Simulation summary

1. MnGeO3 (space group R3c), -3.6% biaxial strain in the (0001) plane, other dimensions held: DFT (LDA) (remark: doubtful: the gap is so narrow that the bands may be crossed or inverted) theoretical minimum vertical band gap 0.125 eV
2. ordered CsSnCl1.5I1.5 (space group P-4m2, No. 115): HSE06@PBE theoretical minimum vertical band gap 1.296 eV
3. Al3GaN4 (space group P3m1): DFT-PBEsol theoretical minimum vertical band gap 3.299 eV; vs measured: Al0.75Ga0.25N (alloy, wurtzite, P63mc): band gap = 5.25 eV (film, 300 K, deep-UV photoluminescence)
4. BaTiTe2H2 (space group Pmm2), +2.25% biaxial strain in the (100) plane, other dimensions held: HSE03 theoretical minimum vertical band gap 0.426 eV